Calculated properties

Task: estimate the r²SCAN result for titanium tin carbide MAX phase.
Answer: computed Eg 0.00 eV

Q: What does HSE give for orthorhombic RbPbBr3 (rubidium tribromoplumbate) (Cmcm, No. 63)?
A: The computed Eg is 3.56 eV.

Q: What does HSE give for monoclinic ScOI (scandium oxyiodide) (C2/m, No. 12)?
A: The computed Eg is 3.09 eV.

Q: What does DD-r²SCANH with spin-orbit coupling give for K2AgTaS4 (Fddd)?
A: The computed Eg is 4.29 eV.

Q: What does HSE give for tetragonal LiZnP (lithium zinc phosphide) (P4/nmm, No. 129)?
A: The computed Eg is 1.75 eV.
As measured, LiZnP (half-Heusler, F-43m) has a band gap of 2.04 eV.

Q: What does r²SCAN give for trigonal Rb2PbF6 (rubidium hexafluoroplumbate(IV)) (P-3m1, No. 164)?
A: The computed Eg is 4.38 eV.

Q: What does HSE06+D3 give for half-Heusler ZrRhSb?
A: The computed Eg is 1.63 eV.

Task: estimate the HSE result for orthorhombic RbPbI3 (rubidium triiodoplumbate) (Cmcm, No. 63).
Answer: computed Eg 3.05 eV

Q: What does HSE give for monoclinic scandium oxide fluoride (P21/c, No. 14)?
A: The computed Eg is 6.40 eV.

Q: What does HSE give for tetragonal ordered Mg0.4Zn0.6Se0.2S0.8 (I-4m2, No. 119)?
A: The computed Eg is 3.53 eV.

Task: estimate the HSE result for orthorhombic Li2GeO3 (lithium metagermanate) (Cmc21, No. 36).
Answer: computed Eg 5.71 eV
Experimentally, Li2GeO3 (Cmc21) has an optical gap of 6.0 eV.

Q: What does r²SCAN give for marcasite-type iron diphosphide?
A: The computed Eg is 0.67 eV.
Experimentally, FeP2 (Pnnm) has a band gap of 0.4 eV (C18).